{"compound": "SnGe3SSe3", "space_group": "Pmm2", "system": "-1.5% axial strain in the [001] direction", "method": "GGA-PBEsol", "maximum first-shell bond length around selenium [Å]": 3.035}
{"compound": "cubic perovskite CaSnO3", "space_group": "Pm-3m", "method": "WC", "average electron effective mass [m0]": 0.18}
{"compound": "tin dioxide (SnO2)", "space_group": "P42/nmc", "method": "GW (G₀W₀@LDA)", "calculated band-gap energy [eV]": 2.34, "measured": "SnO2 (phase not stated): band gap 3.6 eV (bulk, approximate)"}
{"compound": "ordered Ta0.5Nb0.5Bi", "space_group": "Imm2", "method": "GGA-PBE", "volume per atom [Å³/atom]": 23.2}
{"compound": "ordered In0.5Ga0.5S", "system": "2D sheet", "method": "r2SCAN+D3(BJ)", "remark": "doubtful", "E_vac − E_VBM [eV]": 6.80}
{"compound": "ordered ZnS0.4Te0.6", "space_group": "R3m", "system": "-1.5% axial strain in the [1-100] direction", "method": "GGA-PBEsol", "remark": "doubtful: the gap is so narrow that the bands may be inverted", "reciprocal of the direction-averaged inverse hole effective mass [m0]": 0.183}
{"compound": "GaB2N2P", "space_group": "P3m1", "method": "GGA-PBE", "average electron effective mass [m0]": 0.33}
{"compound": "CuCoSi2", "space_group": "Pmn21", "method": "GGA-PBE", "volume per atom [Å³/atom]": 12.6}
{"compound": "ordered PdGe0.5Si0.5", "space_group": "P21/m", "method": "GGA-PBEsol", "formation energy per atom [eV/atom]": -0.56}
{"compound": "Fe3CoPt4", "space_group": "C2/m", "method": "GGA-PBE", "lattice parameter a [Å]": 9.279, "unit-cell edge length b [Å]": 5.438, "lattice constant c [Å]": 4.639, "mass density [g/cm3]": 15.03, "average nearest-neighbour interatomic distance [Å]": 2.674, "β (conventional cell) [deg]": 108.2}
{"compound": "Sc3InO6", "space_group": "R3", "system": "+2% isotropic strain within the (0001) plane", "method": "GGA-PBE", "calculated smallest direct gap [eV]": 3.495}
{"compound": "Ba2FeTaO6", "space_group": "P4/mmm", "method": "PET-OMat-S (machine-learned potential)", "minimum optical phonon frequency ω_min at the Γ point (imaginary modes negative) [cm-1]": 57.33}
{"compound": "TiZrBa2O6", "space_group": "Fm-3m", "method": "HSE", "calculated smallest direct gap [eV]": 3.954}
{"compound": "GaCuF2Cl2", "space_group": "P4mm", "method": "PBE+D3(BJ)", "remark": "doubtful", "lattice constant c [Å]": 8.022, "mean Ga-site bond distance (CN = 4) [Å]": 1.926}
{"compound": "ZnHgCdS3", "space_group": "P3m1", "system": "+1% isotropic strain within the (0001) plane", "method": "PBE+D3(BJ)", "volume per atom [Å³/atom]": 23.6}
{"compound": "WVO4", "space_group": "P21/c", "system": "+1.6% biaxial strain in the (010) plane", "method": "GGA-PBE", "total magnetic moment per atom [μB/atom]": 0.41}
{"compound": "antifluorite rubidium telluride", "space_group": "Fm-3m", "method": "r²SCAN", "volume per atom [Å³/atom]": 52.2}
{"compound": "ordered Ge0.625Si0.375", "space_group": "P3m1", "system": "-0.5% axial strain in the [11-20] direction", "method": "GGA-PBE", "⟨ε⊥⟩ [%]": 0.090}
{"compound": "MoTiS4", "space_group": "P-6m2", "method": "GFN1-xTB (tight binding)", "remark": "doubtful: it relaxed to a cell whose proportions differ from the given one's by over 8%", "second-order elastic constant C33 [GPa]": 81.63, "second-order elastic constant C44 [GPa]": 3.42}
{"compound": "ordered Si0.5Ge2.5N4", "space_group": "Pm", "method": "GGA-PBE", "average electron effective mass [m0]": 0.28}
{"compound": "ordered ReS1.25Se0.75", "space_group": "Cm", "method": "PBE+D3(BJ)", "mean density of states in a window of roughly ±0.4 eV centred on EF [states/eV per atom]": 0.292}
{"compound": "Co9MoTa2", "space_group": "R3m", "system": "+1.6% isotropic strain within the (0001) plane", "method": "EAM (force field)", "volume per atom [Å³/atom]": 12.4}
{"compound": "TiNbAlC", "space_group": "P-3m1", "system": "+2.4% uniaxial strain along [1-100], other dimensions held", "method": "GGA-PBE", "strain energy Es [meV atom⁻¹]": 7.534, "tension-positive uniaxial stress [GPa]": 6.989}
{"compound": "beta-tin nitride", "method": "PET-OMat-S+D3(BJ) (machine-learned potential)", "minimum optical phonon frequency ω_min at the Γ point (imaginary modes negative) [cm-1]": -205.1}
{"compound": "InGaO3", "space_group": "Cm", "method": "SevenNet-0+D3(BJ) (machine-learned potential)", "volume per atom [Å³/atom]": 12.3, "measured": "InGaO3 (P63/mmc): volume 11.42 Å³/atom (diffraction)"}
{"compound": "ordered ZrS1.5Se0.5", "space_group": "P-6m2", "method": "SevenNet-0 (machine-learned potential)", "remark": "doubtful: it includes the strain energy of another functional's geometry", "formation energy per atom [eV/atom]": -1.34}
{"compound": "Ga2In2PSb3", "space_group": "Amm2", "system": "+1.6% isotropic strain within the (001) plane", "method": "GGA-PBEsol", "calculated band-gap energy [eV]": 0.00}
{"compound": "Mg4GdCu", "space_group": "Cmmm", "method": "PBE+U", "largest on-site spin moment [μ_B]": 6.970}
{"compound": "chromium diselenide (CrSe2)", "system": "2D sheet, +2% in-plane uniaxial strain perpendicular to the shortest lattice vector", "method": "GGA-PBE", "average nearest-neighbour interatomic distance [Å]": 2.489, "thickness d from the bottommost to the topmost atom [Å]": 2.959, "shortest Se–neighbor distance in the first coordination shell [Å]": 2.489, "maximum first-shell bond length around selenium [Å]": 2.504, "in-plane lateral strain [%]": -0.675}
{"compound": "ordered CdS0.5Se0.5", "system": "2D sheet", "method": "revTPSS", "remark": "doubtful", "electron affinity (EA) [eV]": 4.57}
{"compound": "MnCdO2", "space_group": "R-3m", "system": "pressure: 15 GPa", "method": "GGA-PBE", "Fermi velocity averaged over the Fermi surface [10⁵ m/s]": 2.459, "largest on-site spin moment [μ_B]": 4.275}
{"compound": "Cu3Se2", "space_group": "P-421m", "system": "+2.25% shear strain between [001] and [110]", "method": "GGA-PBEsol", "average nearest-neighbour interatomic distance [Å]": 2.411, "shortest Se–neighbor distance in the first coordination shell [Å]": 2.387, "maximum first-shell bond length around selenium [Å]": 2.511}